## WO2 (R3m)
HSE06@PBE results
computed E_g (direct): 2.241 eV

## Zr2P2S (P63/mmc)
PET-MAD-S 1.6 (machine-learned potential) results
remark: doubtful: it relaxed to a cell whose proportions differ from the given one's by over 8%
formation energy from the elements: -1.06 eV/atom

## GaInN2 (P3m1), +3% equibiaxial strain in (0001)
DFT (PBEsol) results
strain energy: 20.56 meV atom⁻¹
average in-plane stress (tensile positive): 7.996 GPa

## Ca2HgO4Pd (P4/mmm)
DFT (PBE) results
remark: doubtful
electronic DOS in a window of about ±0.2 eV centered on the Fermi energy: 0.199 states/eV per atom

## 2H-SiC (P63mc)
WC results
mean atomic volume: 10.4 A^3/atom
measured: volume 10.34 Å³/atom (diffraction)

## Si4Ta2TiV (Pmm2), shear strain of +6.75% between the [010] and [001] directions
SCAN results
electronic DOS in a window of about ±0.2 eV centered on the Fermi energy: 0.443 states/eV per atom

## PbHgSe2, sheet, +1.5% biaxial strain in its plane
r2SCAN meta-GGA results
remark: doubtful
E_vac − E_CBM: 5.87 eV

## Mo2S2SeTe (P3m1), (0001) in-plane biaxial strain of +2.4%, no out-of-plane cell relaxation
PBE+D3(BJ) results
strain energy: 15.05 meV atom⁻¹
average in-plane stress (tensile positive): 5.008 GPa

## As2GaIn2Sb (P3m1)
PBE+D3(BJ) results
formation energy from the elements: -0.16 eV/atom

## Na3BrI2 (P-3m1)
WC results
formation energy from the elements: -1.59 eV/atom

## LaNi2P2 (I4/mmm)
r2SCAN meta-GGA results
remark: doubtful: it includes the strain energy of another functional's geometry
formation energy from the elements: -1.06 eV/atom

## HfO8TiZr2 (Cm)
DFT (PBE) results
minimum distance from Hf to its nearest neighbors: 2.043 Å
first-shell Hf bond distance (max.): 2.132 Å